Formula	Symmetry	Method	Remark	Computed bandgap [eV]	lab value
Rb$_{4}$Pa$_{3}$NpS$_{12}$	Im-3m	DFT-HSE06	HSE06's gap comes out well under the semilocal one, so its electrons may have settled in another state	0.00	-
Sr$_{6}$S$_{5}$	C2/m	r²SCAN+rVV10	-	0.35	-
Nb4MoS10	R3m	r²SCAN+rVV10	-	0.00	-
CaCuF$_{4}$	Cmc2$_{1}$	DFT-HSE06	-	4.80	-
GaGeTe	R-3m	DFT-HSE06	-	0.90	-
Ag$_{3}$BrCl$_{2}$	Cc	DFT-HSE06	-	2.34	-
SrNi$_{2}$Ir	Pmmn	DFT-r2SCAN	-	0.00	-
PS$_{2}$F	Pnna	DFT-HSE06	-	2.85	-
Dy3ErNa4Se8	R-3m, rhombohedral	DFT-HSE06	4f levels left out	2.61	-
Ta$_{2}$As	Pnnm	DFT-r2SCAN	-	0.00	-
Rb$_{3}$NbF$_{6}$	P-1	DFT-HSE06	-	2.40	-
RbCd(CO$_{3}$)F	P-6m2	DFT-HSE06	-	3.58	optical gap 5.05 eV (powder, diffuse reflectance)
Ba2Pt6SnSi	C2/m	DFT-r2SCAN	-	0.00	-
AgAm$_{5}$S$_{8}$	I-4	DFT-HSE06	-	1.17	-
KPuO(PO$_{4}$)	C2/c	DFT-HSE06	-	2.70	-
Li$_{3}$Sc$_{3}$TiS$_{8}$	R-3m	DFT-HSE06	-	1.87	-
Li$_{3}$Sc$_{2}$AlS$_{6}$	C2/m	DFT-HSE06	-	2.64	-
C$_{13}$H$_{18}$N$_{4}$O$_{3}$	C2/c	DFT-HSE06	-	4.42	-
AgV$_{2}$S$_{4}$	P3m1	DFT-HSE06	-	0.00	-
C$_{13}$H$_{20}$O$_{5}$	P2$_{1}$	DFT-HSE06	-	6.40	-
YScI$_{6}$	C2	DFT-HSE06	-	3.14	-
K$_{2}$MgI$_{2}$Br$_{2}$	C2/m	r²SCAN+rVV10	-	4.21	-
C$_{24}$H$_{46}$Cl$_{2}$P$_{2}$Pt	P-1	DFT-HSE06	-	4.57	-
CuAuIn$_{2}$Se$_{4}$	I-42m	DFT-HSE06	-	0.23	-
CsCeCrO4	Imma	DFT-HSE06	-	2.38	-
Cs$_{2}$VCl$_{4}$F$_{2}$	C2/m	DFT-HSE06	-	3.09	-
SrCa3Rh	P-1	DFT-r2SCAN	-	0.00	-
Sr3Sb2	Pnma	DFT-HSE06	-	1.36	-
BaPb$_{3}$Ti$_{4}$O$_{12}$	Pmm2	DFT-r2SCAN	-	2.23	-
AuTiS2	P63/mmc	DFT-HSE06	-	0.39	-
LaAuBi	P6$_{3}$/mmc	r²SCAN+rVV10	-	0.00	-
indium tantalate	C2/m	GW (G0W0 from r²SCAN)	-	5.56	-